{"formula": "LaTa₃O₉", "sg": "P2₁/m, no. 11", "xc": "HSE06", "calculated direct band gap [eV]": 5.30, "density ρ [g/cm³]": 7.12, "E_hull (compound itself excluded from the hull) [meV atom⁻¹]": 152}
{"formula": "thortveitite-type scandium pyrosilicate", "xc": "HSE06", "calculated direct band gap [eV]": 6.63}
{"formula": "Ag₂HgSiSe₄", "sg": "I-4, no. 82", "xc": "HSE06+D3", "calculated direct band gap [eV]": 1.51, "calculated E_g^SOC [eV]": 1.41, "density ρ [g/cm³]": 6.37, "E_hull (compound itself excluded from the hull) [meV atom⁻¹]": 18}
{"formula": "LaBiOS2", "sg": "P21/m", "xc": "HSE06", "calculated direct band gap [eV]": 1.25, "experiment": "LaBiOS2 (tetragonal layered, CeOBiS2 type, P4/nmm): band gap 1.0 eV (powder, diffuse reflectance)"}